LaGa6 (P4/nbm): calculated and measured properties

Lattice constant a. In the lab it is 6.094 Å (Ga6Pu type) and 6.104 Å (X-ray diffraction). Calculations give 6.085 Å with r2SCAN meta-GGA and 5.974 Å with DFT (PBEsol).

Lattice constant c. In the lab it is 7.705 Å (X-ray diffraction) and 7.692 Å (Ga6Pu type). Calculations give 7.676 Å with DFT (PBEsol) and 7.691 Å with r2SCAN meta-GGA.